Calculated properties

rhombohedral boron carbide, r2SCAN-optimized structure | HSE06 with spin-orbit coupling | calculated band gap 2.5 eV [experimental value: band gap 2.0 eV (icosahedral)]
gadolinium hexaboride (Pm-3m, #221) | r2SCAN+D4 | spin magnetic moment of Gd 6.97 μB [experimental value: ordered moment 6.9 μB (for Gd, neutron diffraction)]
erbium(III) chloride (C2/m, #12) | revPBE+D3 | unit-cell edge length a 6.748 Å | b 11.651 Å | c lattice constant 6.306 Å | angle between the a and c axes 110.91 deg
chalcopyrite CdSiAs2 (I-42d) | PBE | clamped-ion dielectric permittivity ε(∞) 14.3 [experimental value: electronic permittivity 11.6 (in the basal plane)]
NaCl-type strontium selenide | HSE06+D3 | frequency of the highest optical mode at Γ with LO–TO splitting 213 cm⁻¹ | ωLO(Γ) 213 cm⁻¹ [experimental value: zone-centre LO phonon 201 cm⁻¹]
YFe3 (R-3m) | vdW-DF3-opt2 | spin magnetic moment of Y 0.24 μB | spin magnetic moment of Fe 2.07 μB [experimental value: ordered moment 1.77 μB (polycrystal, for Fe, 2 K, mean over Fe sites)]
titanium oxybromide (Pmmn, #59) | r2SCAN+D3 | unit-cell edge length a 3.483 Å | b 3.764 Å | c lattice constant 8.509 Å [experimental value: a = 3.487, b = 3.787, c = 8.529 Å (diffraction, on the paper's own axes)]
rock-salt EuS (Fm-3m) | BEEF-vdW | spin magnetic moment of Eu 6.81 μB
aluminum arsenide | PBE0 | polycrystalline shear modulus G 44.8 GPa | polycrystalline elastic modulus E 112 GPa | ν (polycrystalline) 0.254 | elastic tensor component C11 117 GPa | elastic tensor component C12 55.8 GPa | elastic tensor component C13 55.8 GPa [experimental value: shear modulus 42.4 GPa, Young's modulus 116 GPa, Poisson's ratio 0.3 (zincblende), C11 119.3 GPa (zinc blende, 300 K), C12 57.2 GPa (zinc blende, 300 K)]
WOCl4 (I4) | PBE | unit-cell edge length a 9.647 Å | c lattice constant 3.988 Å [experimental value: a = 8.48, c = 3.995 Å (crystal structure determination)]
K4Ge(P2S6)2 (C2/c), on the r2SCAN+rVV10 structure | PBE0 | calculated min. direct gap 3.94 eV
Mn7SiO12 (I41/acd, #142) | revPBE | cell volume per atom 11 Å^3/atom [experimental value: volume 10.33 Å³/atom (diffraction)]
magnetite (Fe3O4) (Fd-3m) | vdW-DF3-opt2 (remark: the same as without the splitting, since it is a metal in vdW-DF3-opt2) | frequency of the highest optical mode at Γ with LO–TO splitting 616 cm⁻¹
β-manganese monoboride | revTPSS | magnetic moment per atom 0.9 μ_B/atom [experimental value: saturation moment per atom 0.96 μB]
pentatitanium trisilicide (P63/mcm, #193) | SCAN | cell volume per atom 15 Å^3/atom [experimental value: volume 15.57 Å³/atom (diffraction)]
terbium vanadate (I41/amd, #141) | r2SCAN+D3 | bulk modulus B0 146 GPa [experimental value: bulk modulus 122 GPa (zircon, powder, 300 K, high-pressure synchrotron XRD)]
bcc chromium metal | rev-vdW-DF2 | bulk modulus B0 217 GPa [experimental value: bulk modulus 160 GPa (bcc)]
BaCuB2O5 (C2, #5) | PBE | unit-cell edge length a 6.486 Å | b 9.243 Å | c lattice constant 4.140 Å | angle between the a and c axes 96.66 deg [experimental value: a = 6.485, b = 9.165, c = 3.971 Å (on the paper's own axes)]
Ni3TeO6 (R3) | r2SCAN+U | calculated min. direct gap 2.44 eV [experimental value: optical gap 2.6 eV (roughly, the onset of strong interband transitions, at 4.2 and 300 K, from optical transmittance, on a single crystal)]
cubic vanadium mononitride | BLYP | elastic tensor component C33 470 GPa | elastic tensor component C44 122 GPa | elastic tensor component C66 122 GPa [experimental value: VN (Fm-3m): C44 133 GPa (film, line-focus acoustic microscopy)]
fluorite cadmium(II) fluoride (Fm-3m, #225) | revPBE+D3 (remark: without LO-TO splitting) | highest optical phonon frequency at Γ 292 cm⁻¹ [experimental value: highest zone-centre phonon 315 cm⁻¹ (300 K, Raman scattering)]
manganese tetraboride (P21/c, #14) | PBE0 (remark: in its own antiferromagnetic order) | magnetic moment per atom 0.0 μ_B/atom
hexagonal rhenium diboride | vdW-DF2 | bulk modulus B0 300 GPa [experimental value: bulk modulus 317 GPa (polycrystal, 300 K, resonant ultrasound spectroscopy)]
rock salt silver(I) chloride (Fm-3m, #225) | HSE06+D3 | heat of formation -0.6 eV/atom [experimental value: formation enthalpy -127 kJ/mol (298.15 K)]
Hg7InS6Cl5 (P-1) | BEEF-vdW | unit-cell edge length a 7.758 Å | b 11.109 Å | c lattice constant 14.351 Å | lattice angle α 110.56 deg | angle between the a and c axes 107.15 deg | γ 91.22 deg
Mg2Cu (Fddd) | optB88-vdW | heat of formation -0.1 eV/atom [experimental value: formation enthalpy -28.8 kJ/mol, or -0.0995 eV/atom (298 K)]
Bi2Hg3S2Cl8 (C2/m, #12) | revTPSS | unit-cell edge length a 13.093 Å | b 7.522 Å | c lattice constant 9.440 Å | angle between the a and c axes 117.52 deg [experimental value: a = 12.938, b = 7.383, c = 9.261 Å (on the paper's own axes)]
cubic yttrium(III) oxide | optB86b-vdW | longitudinal wave velocity vl 6.79 km s⁻¹ | transverse speed of sound 3.59 km s⁻¹ | Debye temp. 485 K [experimental value: longitudinal speed of sound 6.876 km/s (polycrystal, 99.99% dense, ultrasonic pulse-echo), transverse speed of sound 3.609 km/s (cubic, polycrystal, 298 K, resonance), Debye temperature 451 K]
B2 TmZn | PBE+D3 | bulk modulus B0 71 GPa [experimental value: bulk modulus 70.7 GPa (300 K)]
Nowotny–Juza LiCdP | optB86b-vdW | cell volume per atom 19 Å^3/atom
BaFeSi4O10 (P4/ncc) | r2SCAN+U | cell volume per atom 14 Å^3/atom [experimental value: volume 14.19 Å³/atom (diffraction)]
niobium pentabromide (P-1, #2) | vdW-DF-cx | unit-cell edge length a 6.494 Å | b 7.071 Å | c lattice constant 9.600 Å | lattice angle α 109.07 deg | angle between the a and c axes 90.87 deg | γ 116.11 deg